First-principles data

* Sc5Y3N8 in Pmm2, #25, neutral N-site vacancy (VN) (site 4 of 6), 32-atom cell, μi = μi(pure element): DFT (PBEsol) formation energy 3.30 eV
* CsGeBr2Cl(010) in Cm, #8, film thickness 4.0 Å: rSCAN electron affinity 2.29 eV
* ordered Cd0.5Zn0.5S in P3m1, #156: HSE06@PBE calculated band gap 2.39 eV
* Ta3Ge5Si in C2, #5, neutral Ta-site vacancy (VTa) (next to 9 Ge and 1 Si), 27 atoms/cell: DFT (PBE) density of states within about 0.4 eV of the Fermi level 0.338 states/eV per atom
* WTaN2(11-20) in P-6m2, #187, film thickness 7.3 Å: DFT (PBE) work function 4.53 eV
* WGeSi(100) in I4mm, #107, film thickness 4.9 Å: DFT-LDA work function 5.03 eV
* rock-salt scandium nitride(001), film thickness 11.2 Å: revPBE work function 3.37 eV
* ε-Sn2Au: DFT (PBE) volume 25.5 Å³/atom; vs experiment: volume = 23.88 Å³/atom (diffraction)